Simulation summary

Calculations on the (102) surface of Y2CuGe3 (space group Fmmm) with r2SCAN+rVV10 yield a vacuum work function of 4.07 eV. Calculations on rocksalt PbPo (temperature: 300, grain: 20) with Boltzmann equation in PBEsol yield a PBEsol-BTE average phonon linewidth normalized by frequency at 300 K of 5.24 %. With Boltzmann equation in r2SCAN+U, we obtain for Ni2FeSbO6 (space group R3) a wave-like tunneling fraction of the lattice thermal conductivity at 300 K from the Boltzmann transport equation with r2SCAN+U of 1.65 % and a mean relative phonon linewidth at 300 K (BTE, r2SCAN+U) of 1.33 %. With r2SCAN+rVV10, we obtain for SnGa4Se7 (space group Pc, #7) an E_form of -0.66 eV per atom. Calculations on ScY3O6 (space group R-3, #148) with the Bethe-Salpeter equation for an X-ray absorption spectrum (on r2SCAN's bands) (remark: at one of O's 2 sites) yield a BSE absorption cross-section at the first O K-edge peak of 2.29 Mb. Calculations on AlGa2N3 (space group Cmc21, #36) with HSE06 yield a computed minimum direct band gap of 4.04 eV. Experiment gives AlGa2N3 (alloy, P63mc) a band gap of 4.09 eV (film, photoluminescence peak). Calculations on the TaCu3Te2Se2 (110) surface (space group Cmm2, #35) with r2SCAN (remark: may be polar) yield a surface energy γ of 0.57 J/m². Calculations on Ta3HfC2 (space group P-3m1, #164) with r2SCAN, for the best-conducting or the mean polarisation (remark: above a zero of ε1 at 0.96 eV that is too damped to count) yield a lowest plasmon energy for the most conductive or the average polarisation of 21.39 eV. With r2SCAN, we obtain for the TiHfSb (001) surface (space group I4/mmm, #139) a surface energy γ of 1.44 J/m². Calculations on MoBi6O12 (space group R-3, #148) with r2SCANh (remark: without LO-TO splitting) yield a highest phonon wavenumber at q = 0 (without LO–TO splitting) of 798 cm^-1. Calculations on W2Si (space group I4/mcm) with G0W0 from r2SCAN yield a G0W0 electron lifetime at 2 eV of 6.2 fs, an electron λ_inel (2 eV, G₀W₀) of 2.4 nm, an electron λ_inel (5 eV, G₀W₀) of 0.9 nm, a G0W0 hole lifetime at 2 eV of 6.6 fs and a G0W0 hole inelastic mean free path at 2 eV of 2.9 nm. With HSE06, we obtain for AlCdSbS (space group Pmn21, #31) a HSE06 Fermi surface complexity factor for electrons of 1, a HSE06 conduction-band effective mass in the light-mass direction of 0.14 mₑ, a HSE06 electron effective mass along the heaviest direction of 0.17 mₑ, a min[E_CB2(k) − E_CB1(k)] for k near the CBM (HSE06) of 0.74 eV, an assured HSE06 conduction-band complexity factor of 1 and an assured electron density-of-states effective mass (HSE06) of 0.15 mₑ. With r2SCAN, we obtain for the Tl4LaBa3 (103) surface (space group P4/mmm, #123) a surface energy γ of 0.57 J/m². Calculations on Ca2AlTaO6 (space group P21/c) with r2SCAN yield a cell volume per atom of 11.1 Å³/atom. With r2SCAN, we obtain for PbCd2Rh (space group Fm-3m, #225) a magnetization M of 0.00 μ_B/atom. With r2SCAN, we obtain for the (100) surface of Sr2CaSn2N2 (space group P21/m) a surface energy γ of 0.58 J/m².